Calculated properties

InGaAl₂N₄ in C2/m, #12 by GGA-PBEsol => computed band gap 2.03 eV
Zr₅VC₆ in P-3m1, #164 by HSEsol => computed band gap 0.00 eV
fluorite-type SrCl2 in Fm-3m by HSE => computed band gap 6.47 eV; vs measured: band gap = 7.5 eV
Hf3ZrS8 in C2/m by HSEsol => computed band gap 1.20 eV
HfTaNi₄Si₄ in Cmmm, #65 by HSEsol => computed band gap 0.00 eV
Zn₄Se₂STe in Pm, #6 by PBE0 => computed band gap 2.33 eV
Li₂BiSbS₄ in P2/m, #10 by TASK => computed band gap 2.04 eV
Rb3Al2GaBi3H3 in R3 by DSH => computed band gap 1.10 eV
vanadium monoxide in P-62m, #189 by r²SCAN => computed band gap 0.00 eV
Ag₂CdSiTe₄ in I-42m, #121 by r²SCAN => computed band gap 0.62 eV
NaOsF₆ in R-3, #148 by HSE => computed band gap 3.57 eV
RbPtO₆Cl in P312, #149, uniaxial [0001] strain of +1%, laterally clamped by r²SCAN => computed band gap 2.14 eV
SrCa₅Ge₂O₂ in I4/mmm, #139 by GGA-PBEsol => computed band gap 0.00 eV
dizirconium silicide in I4/mcm, #140, constrained to the Zr₂Ge lattice by HSE => computed band gap 0.00 eV; vs measured: unstrained Zr2Si (tetragonal, I4/mcm): band gap = 0 eV (metallic, no gap)
HPbSeCl in C2/m, #12, +3% biaxial strain in (001), no Poisson relaxation by r2SCAN+rVV10 => computed band gap 2.02 eV
cubic barium tin oxide in Pm-3m, #221 by HSE => computed band gap 2.59 eV; vs measured: band gap = 2.99 eV (cubic perovskite, single crystal, 300 K, optical absorption)